Computed values

In the lab, unstrained BN (F-43m) shows a volume of 5.91 Å³/atom (diffraction).
Task: estimate the GFN1-xTB (tight binding) result for BN (boron nitride) [P-6m2, No. 187] (ε$_{biax}$ = +1.6% in the (0001) plane).
Answer: volume per atom 9.5 Å³ per atom

As measured, InS (Pnnm) has a volume of 23.29 Å³/atom (diffraction).
Task: estimate the r2SCAN+SOC result for InS (indium monosulfide) [I4/mcm, No. 140].
Answer: volume per atom 25.6 Å³ per atom